Calculated properties

B2MnNiP2 in Pm, under biaxial strain of +1.2% in the (010) plane
functional: DFT (PBEsol)
average volume per atom: 10.7 Å³/atom

antimony(III) selenide, 2D sheet
functional: HSE06@PBE
EA: 4.79 eV

zinc-blende ZnSe in F-43m
functional: GLLB-SC
calculated minimum direct band gap: 2.364 eV
experiment: band gap = 2.58 eV (298 K)

AlGaO3 in R-3
functional: DFT (PBEsol)
remark: without LO-TO splitting
highest optical phonon frequency at Γ: 703 cm-1

MoSSe, 2D sheet, under an in-plane biaxial strain of +1%
functional: DFT (PBEsol)
E_strain: 2.616 meV/atom
mean in-plane 2D stress (positive = tensile): 1.525 N/m

IrRu in P4/mmm, under biaxial strain of +0.75% in the (001) plane
functional: MACE-MPA-0 (machine-learned potential)
E_strain: 3.381 meV/atom
mean in-plane stress (negative in compression): 5.001 GPa

cobalt dibromide, 2D sheet
functional: hybrid DFT (HSE06)
magnetic moment per atom: 1.00 μB/atom

HfO5S in Pnma
functional: DFT (PBE)
bulk modulus: 105 GPa

Sr2HfPbO6 in I4/m
functional: DFT (PBEsol)
remark: doubtful
harmonic mean of the directional hole effective masses: 1.380 m0

Ge7Pb in Pmm2
functional: DFT (PBEsol)
bulk modulus: 58 GPa

Bi2NiO6Sn in Cm
functional: DFT (PBE)
remark: not the ground state
calculated electronic band gap: 0.00 eV

Br3Cl3CoCr in R3
functional: DFT (LDA)
effective mass of electrons: 3.38 m0

Ag3Au in P4/mmm
functional: DFT (PBEsol)
remark: doubtful
Fermi-surface average of vF: 11.71 10⁵ m/s

W2Mo2SeTe7 in P3m1
functional: rev-vdW-DF2
formation energy from the elements: -0.17 eV atom⁻¹

PbSe, sheet, +0.5% uniaxial strain in its plane, at right angles to a shortest lattice vector
functional: rVV10
ionization energy: 4.63 eV

AlB2N3 in Cmc21, at 4 GPa
functional: DFT (r2SCAN)
effective mass of electrons: 0.84 m0

AlRe2 in I4/mmm
functional: DFT (PBEsol)
density of electronic states g(E) within roughly 0.2 eV on either side of the Fermi level: 0.448 states/eV per atom
Fermi-surface average of vF: 4.915 10⁵ m/s
orientationally averaged unscreened plasma frequency: 4.890 eV
Drude ħω_p (ab-plane component): 5.128 eV
free-carrier plasma energy in the c direction: 4.375 eV
orientationally averaged ρλ figure of merit: 11.82 10⁻¹⁶ Ω m²

cubic lead hafnate
functional: MACE-MPA-0 (machine-learned potential)
shear modulus (VRH average): 86.55 GPa
E_VRH: 222.4 GPa
second-order elastic constant C11: 318.5 GPa
second-order elastic constant C12: 99.32 GPa
second-order elastic constant C44: 73.87 GPa
νH: 0.285

C15 yttrium dialuminide
functional: DFT (PBEsol)
density of electronic states g(E) within roughly 0.2 eV on either side of the Fermi level: 0.595 states/eV per atom

zirconium mononitride in P63/mmc, +1% axial strain in the [0001] direction
functional: DFT (r2SCAN)
average volume per atom: 12.1 Å³/atom
experiment: unstrained ZrN (Fm-3m): volume = 11.99 Å³/atom (diffraction)

C5PtSi5Sn in P3m1
functional: MACE-MPA-0 (machine-learned potential)
lowest ω_opt(Γ) (< 0 if imaginary): 56.67 cm-1

Ge2PdPt in P4mm, Pmm2 starting configuration
functional: AM05
remark: doubtful: it includes the strain energy of another functional's geometry
formation energy from the elements: -0.44 eV atom⁻¹

AIS in Pmn21
functional: SevenNet-l3i5 (machine-learned potential)
average volume per atom: 25.8 Å³/atom
experiment: AgInS2 (R-3m): volume = 19.76 Å³/atom (diffraction)

ordered K0.5Na1.5Ga3 in I4mm, at 1.5 GPa
functional: DFT (LDA)
density of electronic states g(E) within roughly 0.2 eV on either side of the Fermi level: 0.071 states/eV per atom